How well do first-principles methods describe Dy6FeSb2 (P-62m)?

Volume
- calculated, r2SCAN+rVV10: 26.52 Å³/atom
- experiment: 26.45 Å³/atom (diffraction)